Computed values

Task: estimate the GFN1-xTB (tight binding) result for W$_2$MoSnS$_8$ [No. 187] (remark: doubtful: it relaxed to a cell whose proportions differ from the given one's by over 8%).
Answer: volume per atom 17.1 Å^3/atom

Task: estimate the BLYP+D3(BJ) result for ZnTe [P6222].
Answer: hole conductivity effective mass (directional harmonic mean) 0.307 m₀, polycrystalline shear modulus in the Voigt-Reuss-Hill approximation 32.52 GPa, polycrystalline Young's modulus (Hill) 83.58 GPa, Poisson's ratio from the Hill-averaged bulk and shear moduli 0.285, polycrystalline longitudinal sound velocity 4.121 km/s and polycrystalline shear wave velocity 2.260 km/s
Experiment gives ZnTe (F-43m) a shear modulus of 23.5 GPa, a Young's modulus of 61.1 GPa, a Poisson's ratio of 0.3 (isotropic average of measured elastic constants) and a longitudinal speed of sound of 3.8 km/s (298 K). Experiment gives ZnTe (phase not stated) a hole mass of 0.6 m_e (weighted average).

Task: estimate the r2SCAN result for B2 iron monoaluminide (uniaxial strain ∥ [001]: +2%).
Answer: min. optical phonon freq. at Γ (imag. as negative) 349.9 1/cm

Q: What does PET-OMat-S (machine-learned potential) give for Al$_6$N$_5$P [No. 156]?
A: The volume per atom is 11.9 Å^3/atom.

Task: estimate the PBEsol result for Sr$_2$TiSnO$_6$ [No. 225].
Answer: computed E$_g$ (direct) 3.103 eV

Q: What does PET-OMAD-S (machine-learned potential) give for ordered In$_{0.8}$Al$_{0.2}$As$_{0.4}$Sb$_{0.6}$ [No. 160]?
A: The min. optical phonon freq. at Γ (imag. as negative) is 26.70 1/cm.

Q: What does revPBE give for ordered Ge$_{0.125}$Si$_{0.875}$ [No. 115] (-3% isotropic strain within the (001) plane)?
A: The min. optical phonon freq. at Γ (imag. as negative) is 99.40 1/cm.

Task: estimate the LDA result for ordered Hf$_{0.5}$Zr$_{0.25}$Ti$_{0.25}$O$_2$ [No. 25].
Answer: volume per atom 10.4 Å^3/atom

Task: estimate the PBE result for FeIr$_3$ [No. 221] (remark: not the ground state).
Answer: spin polarization around the Fermi energy 32.00 %, polycrystalline shear modulus in the Voigt-Reuss-Hill approximation 160.4 GPa, polycrystalline Young's modulus (Hill) 404.8 GPa, C$_{11}$ 441.0 GPa, C$_{12}$ 203.6 GPa and C$_{44}$ 196.3 GPa

Q: What does RPBE give for trigonal barium disilicide?
A: The density of states within about 0.2 eV of the Fermi energy is 0.318 states/eV per atom and the ⟨v$_F$⟩ is 5.539 10⁵ m/s.

Task: estimate the PBE result for MgZnTe2 [P-4m2] (remark: without LO-TO splitting).
Answer: highest-frequency Γ mode without LO–TO splitting 263 1/cm

Q: What does PET-MAD-S 1.6+D3(BJ) (machine-learned potential) give for SnSi$_6$C$_7$ [No. 160]?
A: The volume per atom is 11.0 Å^3/atom.